Simulation summary

[r²SCAN] BiNi2InO6 [R3, no. 146]: mean atomic volume = 11.5 Å³/atom
[r²SCAN+U] Al2CrF9 [P-3m1, no. 164]: mean atomic volume = 12.3 Å³/atom
[HSE06+D3] In7GaSb8 [F-43m]: mean atomic volume = 32.6 Å³/atom
[r²SCAN] SrPd2Zn4 [P4_2/mnm, no. 136]: mean atomic volume = 17.6 Å³/atom
[r²SCAN] GaAl3As4 [I-43m, no. 217]: mean atomic volume = 22.9 Å³/atom
[r²SCAN] CaSi2 [I41/amd], no spin: mean atomic volume = 20.4 Å³/atom; vs experiment: CaSi2 (P-3m1): volume 22.25 Å³/atom (diffraction)
[r²SCAN+rVV10] MgHgTe2 [I-42d, no. 122]: mean atomic volume = 34.2 Å³/atom
[r²SCAN] Mn3Ga2Al2 [P4/mmm, no. 123]: mean atomic volume = 14.6 Å³/atom
[r²SCAN+rVV10] K2NaAlP2 [Ibam, no. 72]: mean atomic volume = 24.7 Å³/atom
[r²SCAN] orthorhombic BaSi2: mean atomic volume = 29.5 Å³/atom; vs experiment: volume 29.03 Å³/atom (diffraction)
[HSE] Zn2TaN3 [Cmc2_1, no. 36], nonmagnetic calculation: mean atomic volume = 12.7 Å³/atom
[r²SCAN] Cs8Hg7MnH8F48 [Cm]: mean atomic volume = 16.3 Å³/atom
[r²SCAN0] tysonite-type BiF3: mean atomic volume = 12.6 Å³/atom; vs experiment: BiF3 (Fm-3m): volume 12.10 Å³/atom (295 K, diffraction)
[r²SCAN] Na6Sr18FeRu5O36 [P-3]: mean atomic volume = 13.9 Å³/atom
[r²SCAN+U] clinopyroxene SrCoGe2O6: mean atomic volume = 12.6 Å³/atom
[r²SCAN] Ni2Al [P-3m1]: mean atomic volume = 11.2 Å³/atom